Calculated properties

compound; symmetry; case; functional; remark; result; observed
Se₈SnTaZr₂; -; 2D slab; r2SCAN; -; "lattice constant a 3.732 Å; lattice constant b 13.29 Å; height between the outermost atoms 3.213 Å"; -
CuGe₂InO₆; R3; -; r2SCAN; -; "lattice constant a 5.159 Å; lattice constant c 13.19 Å"; -
BaIn3Bi2; C2/m; -; PBEsol; -; "lattice constant a 16.74 Å; lattice constant b 5.707 Å; lattice constant c 9.424 Å; density 7.947 g/cm³; mean distance to the nearest neighbour 3.138 Å; β of the conventional cell 123.4 °"; -
Br₆CsNaPb₂; R3; -; r2SCAN; -; "lattice constant a 7.957 Å; lattice constant c 20.85 Å"; -
CaGe₂O₅; Pbam; -; HSE06; -; "lattice constant a 7.344 Å; lattice constant b 8.274 Å; lattice constant c 5.716 Å"; a = 7.306, b = 8.268, c = 5.714 Å (single crystal, 298 K, single-crystal X-ray diffraction, on the paper's own axes)
AgCs₄I₃; Cmmm; Cu-for-Ag substitution, 1 out of 4; HSE06; -; "lattice constant a 11.06 Å; lattice constant b 15.62 Å; lattice constant c 5.517 Å; mean distance from the doped site to its 6 nearest neighbours 3.872 Å; change in volume per atom -0.405 %"; -
antiferrodistortive STO; -; Ca-for-Ti substitution, 1 out of 8; r2SCAN; -; "lattice constant a 5.578 Å; lattice constant c 7.979 Å; mean distance from the doped site to its 6 nearest neighbours 2.180 Å; change in volume per atom 4.159 %"; -
Al₅GaP₆; R3; Hg-for-Al substitution (site 2 of 3), 1 out of 20; r2SCAN; -; "lattice constant a 6.706 Å; lattice constant c 19.11 Å; mean distance from the doped site to its 4 nearest neighbours 2.518 Å; change in volume per atom 0.788 %"; -
K2VCl3F; Immm; -; HSE06; not the ground state; "lattice constant a 4.159 Å; lattice constant b 5.002 Å; lattice constant c 16.10 Å; density 2.523 g/cm³; mean distance to the nearest neighbour 2.570 Å; shortest distance between two atoms 2.080 Å"; -
Ni9Si2Sb; P4/mmm; -; r2SCAN; -; "lattice constant a 3.556 Å; lattice constant c 10.55 Å"; -
O₅SeU; P2₁/m; -; r2SCAN+D3(BJ); -; "lattice constant a 4.239 Å; lattice constant b 9.319 Å; lattice constant c 5.352 Å; density 6.254 g/cm³; mean distance to the nearest neighbour 1.738 Å; β of the conventional cell 94.41 °"; a = 5.408, b = 9.278, c = 4.255 Å (diffraction, on the paper's own axes)
tantala (Ta₂O₅); Cmmm; Re-for-Ta substitution, 1 out of 8; r2SCAN; -; "lattice constant a 3.850 Å; lattice constant b 12.96 Å; lattice constant c 3.844 Å; mean distance from the doped site to its 6 nearest neighbours 1.950 Å; change in volume per atom -0.595 %"; -
skippenite (Bi₂Se₂Te); -; -; r2SCAN+D3(BJ); -; "lattice constant a 4.233 Å; lattice constant c 29.80 Å"; a = 4.218, c = 29.24 Å (tetradymite type)
AuGa₄La₂Rh₃; P4̄m2; -; r2SCAN; -; "lattice constant a 4.315 Å; lattice constant c 10.36 Å"; -
AgPd₄Sc₃; R3̄m; Cu-for-Pd substitution (next to 3 Ag, 6 Pd and 5 Sc), 1 out of 16; r2SCAN; -; "lattice constant a 4.605 Å; lattice constant c 22.43 Å; mean distance from the doped site to its 14 nearest neighbours 2.996 Å; change in volume per atom -0.418 %"; -
BiGeTe₃; P2₁/m; -; r2SCAN+rVV10; -; "lattice constant a 7.208 Å; lattice constant b 4.197 Å; lattice constant c 10.42 Å; density 7.093 g/cm³; mean distance to the nearest neighbour 2.879 Å; β of the conventional cell 99.28 °"; -